[PW91] K2PdBr4 (potassium tetrabromopalladate(II)) (I4/mmm): atomic volume = 33 Å³/atom; vs experimental value: K2PdBr4 (P4/mmm): volume 33.79 Å³/atom (diffraction)